We ran r2SCAN on GeSi₇ (R3) ((0001) biaxial strain, ε = -1.5%) (remark: doubtful) and found that its D(E) averaged from about 0.2 eV below to about 0.2 eV above EF is 0.082 states/eV per atom.
We ran PBEsol on Re3Mn3In2C2 (P-4m2) (remark: not the ground state) and found that its D(E) averaged from about 0.2 eV below to about 0.2 eV above EF is 0.782 states/eV per atom, its DOS spin polarization near EF is -12.98 %, its maximum local spin moment is 1.977 Bohr magnetons and its energy relative to the P4mm ordering is -30.21 meV per atom.
We ran LDA on β′-AgZn and found that its D(E) averaged from about 0.2 eV below to about 0.2 eV above EF is 0.243 states/eV per atom and its mean Fermi speed is 14.66 10⁵ m/s.
We ran PBE on Pd₂ScHg (Fm3̄m) (cell parameters taken from Pd₂AuHg) and found that its D(E) averaged from about 0.2 eV below to about 0.2 eV above EF is 0.590 states/eV per atom.
We ran r2SCAN on ZrSi₄N₅ (R3̄m) and found that its D(E) averaged from about 0.2 eV below to about 0.2 eV above EF is 0.237 states/eV per atom.
We ran PBEsol on Mn₃NiN (P4/mmm) and found that its D(E) averaged from about 0.2 eV below to about 0.2 eV above EF is 0.940 states/eV per atom, its DOS spin polarization near EF is 48.72 % and its maximum local spin moment is 2.731 Bohr magnetons.
We ran PBEsol on fcc Rh (external pressure of 3 GPa) and found that its D(E) averaged from about 0.2 eV below to about 0.2 eV above EF is 1.241 states/eV per atom, its mean Fermi speed is 6.327 10⁵ m/s and its melting point is 2365 K. In the lab, Rh (Fm-3m) shows a melting point of 2236 K (temperature on IPTS-68 scale).
When WC-type MoN is calculated with AM05, the D(E) averaged from about 0.2 eV below to about 0.2 eV above EF is 0.524 states/eV per atom and the mean Fermi speed is 6.479 10⁵ m/s.
We ran PBE on AuAgPdSn (P3m1) and found that its D(E) averaged from about 0.2 eV below to about 0.2 eV above EF is 0.450 states/eV per atom.
We ran PBE on RuNiGeSi (P2₁/m) ((010) biaxial strain, ε = +3%) and found that its D(E) averaged from about 0.2 eV below to about 0.2 eV above EF is 0.413 states/eV per atom, its ΔE vs. the undeformed cell is 21.86 meV per atom and its mean biaxial stress (tension positive) is 8.328 GPa.
We ran PBE on InB₃N₃As (P3m1) and found that its D(E) averaged from about 0.2 eV below to about 0.2 eV above EF is 0.150 states/eV per atom.
When HfZr₃CN₃ (Amm2) is calculated with r2SCAN, the D(E) averaged from about 0.2 eV below to about 0.2 eV above EF is 0.258 states/eV per atom.
We ran LDA on Cd5Sn (R32) (+2% biaxial strain in the (0001) plane) and found that its D(E) averaged from about 0.2 eV below to about 0.2 eV above EF is 0.420 states/eV per atom.
We ran PBEsol on NaYBi₆ (P4/mmm) (-3% (001) biaxial strain, out-of-plane dimension fixed) and found that its D(E) averaged from about 0.2 eV below to about 0.2 eV above EF is 0.460 states/eV per atom and its mean biaxial stress (tension positive) is -3.907 GPa.
When GaNbSe₄ (P2/m) (cell parameters taken from GaNbS₄) is calculated with PBEsol, the D(E) averaged from about 0.2 eV below to about 0.2 eV above EF is 0.361 states/eV per atom.
We ran PBEsol on Co₃FeSi₄ (R3) and found that its D(E) averaged from about 0.2 eV below to about 0.2 eV above EF is 0.634 states/eV per atom, its DOS spin polarization near EF is -44.44 % and its maximum local spin moment is 0.371 Bohr magnetons.
We ran r2SCAN on WRu (Cmmm) (cell parameters taken from WMo) and found that its D(E) averaged from about 0.2 eV below to about 0.2 eV above EF is 1.242 states/eV per atom and its mean Fermi speed is 4.261 10⁵ m/s.
When Hf₂Zr₃CN₄ (R3̄m) ((0001) biaxial strain, ε = +1%) is calculated with PBEsol, the D(E) averaged from about 0.2 eV below to about 0.2 eV above EF is 0.316 states/eV per atom, the ΔE vs. the undeformed cell is 3.314 meV per atom and the mean biaxial stress (tension positive) is 4.780 GPa.
We ran PBE on ScAuGa (P63mc) and found that its D(E) averaged from about 0.2 eV below to about 0.2 eV above EF is 0.686 states/eV per atom.
When face-centered cubic Pt is calculated with PBE, the D(E) averaged from about 0.2 eV below to about 0.2 eV above EF is 1.893 states/eV per atom, the mean Fermi speed is 4.095 10⁵ m/s, the G_VRH is 55.40 GPa, the VRH Young's modulus is 154.9 GPa, the single-crystal elastic constant C11 is 312.3 GPa and the single-crystal elastic constant C12 is 223.6 GPa. Experimentally, Pt (Fm-3m) has a shear modulus of 60.4 GPa (polycrystal), a Young's modulus of 170 GPa (polycrystal, wire), a C11 of 347 GPa (cubic, single crystal, 298 K) and a C12 of 251 GPa (cubic, single crystal, 298 K).
When WIn₂B₂ (Imm2) (strained +3.38% in shear between [100] and [010]) is calculated with PBE, the D(E) averaged from about 0.2 eV below to about 0.2 eV above EF is 0.333 states/eV per atom.
When SnMoS₂Se₂ (P3m1) ((0001) biaxial strain, ε = -0.8%) is calculated with PBE+D3(BJ), the D(E) averaged from about 0.2 eV below to about 0.2 eV above EF is 0.256 states/eV per atom, the ΔE vs. the undeformed cell is 1.813 meV per atom and the mean biaxial stress (tension positive) is -1.338 GPa.
When hcp Fe is calculated with PBEsol, the D(E) averaged from about 0.2 eV below to about 0.2 eV above EF is 1.175 states/eV per atom and the mean Fermi speed is 3.710 10⁵ m/s.
We ran r2SCAN on C1b AuMnSn and found that its D(E) averaged from about 0.2 eV below to about 0.2 eV above EF is 0.276 states/eV per atom, its mean Fermi speed is 9.496 10⁵ m/s, its DOS spin polarization near EF is 23.90 % and its maximum local spin moment is 4.219 Bohr magnetons. In the lab, it shows an ordered moment of 3.8 μB (for Mn).